r²SCAN run on rhombohedral LiNbWO₆ (R3) (remark: without LO-TO splitting) finished: highest zone-center phonon = 977 cm⁻¹
r²SCAN run on cubic RePtBe₄ (F4̄3m) finished: shear modulus = 100 GPa, Young's modulus = 260 GPa
r2SCAN+rVV10 run on orthorhombic HgZnTe₂ (Ibam) finished: theoretical band gap = 1.09 eV
r²SCAN run on Sc3SnB (Pm-3m) finished: volume = 20.1 Å³ per atom; vs measured: volume 19.10 Å³/atom (diffraction)
HSE run on NbSiO4 (I41/amd) finished: theoretical band gap = 2.25 eV
the bands' velocities (r2SCAN, with PBEsol's spin-orbit correction) run on hexagonal Li₄Pd₃Pt (P6̄m2), spin-orbit: if heavy finished: plasma energy in r2SCAN, with any correction for spin-orbit coupling = 6.19 eV
Boltzmann equation in PET-OMat, on a structure that the potential relaxed and DFT didn't run on orthorhombic ScWB₄ (Pbam), temperature: 300 finished: mean lattice thermal conductivity at 300 K by the Boltzmann equation in a learned potential = 23.63 W/(m K), mean lattice thermal conductivity with one isotope of each element at 300 K by the Boltzmann equation in a learned potential = 24.73 W/(m K), mean width of the phonons, as a share of their frequency, at 300 K by the Boltzmann equation in a learned potential = 0.49 %, share of the lattice thermal conductivity that is tunnelling between modes at 300 K by the Boltzmann equation in a learned potential = 1.00 %, share of the heat-carrying phonons' scattering that is by four-phonon collisions at 300 K by the Boltzmann equation in a learned potential = 1.9 %, free path beyond which half of the heat is carried at 300 K by the Boltzmann equation in a learned potential = 149.7 nm
r²SCAN run on orthorhombic lanthanum aluminum oxide (LaAlO₃) (Imma) finished: volume = 10.9 Å³ per atom; vs measured: LaAlO3 (Pm-3m): volume 11.11 Å³/atom (diffraction)
HSE run on monoclinic Y₄C₇ (P2₁/c) finished: theoretical least direct gap = 1.23 eV, theoretical band gap with spin-orbit coupling = 1.18 eV
r²SCAN run on C40 niobium disilicide, (224̄3)-oriented surface finished: work function = 4.40 eV; vs measured: NbSi2 (P6222): work function 4.19 eV (298 K)
r²SCAN run on trigonal LiGaAs (P3̄m1) finished: bulk modulus = 52 GPa
HSE run on zircon-type NbBO₄, temperature: 300 finished: lattice thermal conductivity along c at 300 K by the Boltzmann equation in HSE06 = 49.65 W/(m K)
r2SCAN+U run on rhombohedral Y₄Ni₃ZrO₁₄ (R3̄m) finished: bulk modulus = 202 GPa
r²SCAN run on Co3PtSi4 (R3) finished: bulk modulus = 235 GPa
r2SCAN+rVV10 run on tetragonal Nb₂MoSb₂AsTe₄ (I4̄2m), (1 0 1)-oriented surface (remark: may be polar) finished: surface energy = 1.02 J/m²
HSE run on tetragonal RaNiO₃ (P4mm) finished: theoretical band gap = 0.00 eV
r²SCAN run on tetragonal SrCa₄Ir (I4/m) finished: theoretical band gap = 0.00 eV
r²SCAN run on Ca2MgGe2 (P4/mbm) finished: volume = 24.1 Å³ per atom
r2SCAN+U run on tetragonal NiNbSbO₆ (P4̄2₁m) finished: formation energy = -2.10 eV per atom
r²SCAN run on cubic PdGa₂ (Fm3̄m) finished: volume = 17.3 Å³ per atom
r2SCAN with the coupling to phonons run on tetragonal Nb₂MoAl (P4₂/mmc), spin-orbit: if heavy finished: Sommerfeld coefficient γ in r2SCAN, with any correction for spin-orbit coupling = 19.81 mJ/(mol K²)
r2SCAN+U run on orthorhombic barium uranate (BaUO₄) (Pbcm), temperature: 600 finished: lattice thermal conductivity in its best direction at 600 K by the Boltzmann equation in r2SCAN+U = 1.85 W/(m K), mean lattice thermal conductivity with one isotope of each element at 600 K by the Boltzmann equation in r2SCAN+U = 1.58 W/(m K), share of the heat-carrying phonons' scattering that is by four-phonon collisions at 600 K by the Boltzmann equation in r2SCAN+U = 20.0 %, free path beyond which half of the heat is carried at 600 K by the Boltzmann equation in r2SCAN+U = 3.0 nm, lattice thermal conductivity along a at 600 K by the Boltzmann equation in r2SCAN+U = 1.22 W/(m K), lattice thermal conductivity along b at 600 K by the Boltzmann equation in r2SCAN+U = 1.67 W/(m K)
r2SCAN+rVV10 run on LiVS2 (C2/m) finished: theoretical band gap = 0.33 eV
DD-r2SCANH with spin-orbit coupling run on ThMo2O8 (P-3m1) finished: excess of the least direct gap over the band gap by DD-r2SCANH = 0.13 eV